First-principles data

We ran r2SCAN+U+rVV10 on monoclinic CrVF5 (C2/c, no. 15) and found that its average volume per atom is 12 Å³/atom.

We ran DFT-PBE on triclinic NaSb(BF4)F3 (P1, no. 1) and found that its average volume per atom is 20 Å³/atom.

We ran r2SCAN+U on tetragonal MoBAs2O9 (P4cc, no. 103) and found that its average volume per atom is 12 Å³/atom.

We ran DFT-PBE on orthorhombic V5CN4 (Amm2, no. 38) and found that its average volume per atom is 9 Å³/atom.

We ran r2SCAN+U on cubic NiCrF6 (Pn-3, no. 201) and found that its average volume per atom is 12 Å³/atom.

When tetragonal Lu2RuTe2 (I-42d, no. 122) is calculated with DFT (r2SCAN), the average volume per atom is 25 Å³/atom.

We ran DFT (r2SCAN) on cubic GeO2 (I213, no. 199) and found that its average volume per atom is 20 Å³/atom. In the lab, GeO2 (P42/mnm) shows a volume of 9.26 Å³/atom (diffraction).

We ran DFT (r2SCAN) on orthorhombic Pb2CuF6 (Cmce, no. 64) and found that its average volume per atom is 14 Å³/atom.

We ran r2SCAN+D4 on Sb(NH3)Cl5 (Cm) and found that its average volume per atom is 23 Å³/atom.

We ran DFT (r2SCAN) on hexagonal Li2CuN (P63/mmc, no. 194) and found that its average volume per atom is 9 Å³/atom.

When tetragonal CrZrF6 (I4/mmm, no. 139) is calculated with r2SCAN+U, the average volume per atom is 17 Å³/atom.

We ran r2SCAN+rVV10 on orthorhombic Rh2IrZn5 (Pnma, no. 62) and found that its average volume per atom is 13 Å³/atom.

We ran r2SCAN+U on tetragonal K2CuNiF6 (I4/mmm, no. 139) and found that its average volume per atom is 13 Å³/atom.

We ran DFT (r2SCAN) on cubic Rb2LiScBr6 (Fm-3m, no. 225) and found that its average volume per atom is 31 Å³/atom.

We ran hybrid DFT (HSE06) on hexagonal Ca2CuZn2Sb3 (P63/mmc, no. 194) and found that its average volume per atom is 25 Å³/atom.

We ran DFT (r2SCAN) on cubic ZrRu3B (Pm-3m, no. 221) and found that its average volume per atom is 14 Å³/atom.

When ScTiTaNbCN3 (P3m1) is calculated with DFT (r2SCAN), the average volume per atom is 11 Å³/atom.

When hexagonal Sc2Zr3Si3C (P63/mcm, no. 193) is calculated with DFT (r2SCAN), the average volume per atom is 17 Å³/atom.

We ran DFT (r2SCAN) on rhombohedral Co2FeO4 (R-3m, no. 166) and found that its average volume per atom is 10 Å³/atom.

We ran DFT (r2SCAN) on hexagonal ZrAuAl (P-6m2, no. 187) and found that its average volume per atom is 19 Å³/atom.

When tetragonal CeB2S (P4/mmm, no. 123) is calculated with DFT-PBE, the average volume per atom is 16 Å³/atom.

We ran DFT-PBEsol on TiCrAs2 (P-3m1) and found that its average volume per atom is 16 Å³/atom.

We ran DFT-PBE on CsBaTaTe4 (P21/m) and found that its average volume per atom is 45 Å³/atom.

When Cu3FePdO8 (Cm) is calculated with DFT (r2SCAN), the average volume per atom is 11 Å³/atom.

When Sr4HgSn2 (R-3m) is calculated with DFT (r2SCAN), the average volume per atom is 37 Å³/atom.

When monoclinic SrMgI4 (P2/m, no. 10) is calculated with HSE06+D3, the average volume per atom is 37 Å³/atom.

When monoclinic CrVICl3 (C2/c, no. 15) is calculated with r2SCAN+U+rVV10, the average volume per atom is 26 Å³/atom.

We ran DFT (r2SCAN) on orthorhombic SrIrGa (Imma, no. 74) and found that its average volume per atom is 20 Å³/atom.

We ran DFT (r2SCAN) on CaRu2B2 (Fddd) and found that its average volume per atom is 14 Å³/atom.

When orthorhombic Sr2Fe2O5 (Cmmm, no. 65) is calculated with hybrid DFT (HSE06), the average volume per atom is 13 Å³/atom. Experimentally, Sr2Fe2O5 (Ima2) has a volume of 13.57 Å³/atom (diffraction).

We ran r2SCAN+D4 on rhombohedral La2GeBr2 (R-3m, no. 166) and found that its average volume per atom is 34 Å³/atom.

When hexagonal TlVCl3 (P63/mmc, no. 194) is calculated with hybrid DFT (HSE06), the average volume per atom is 26 Å³/atom.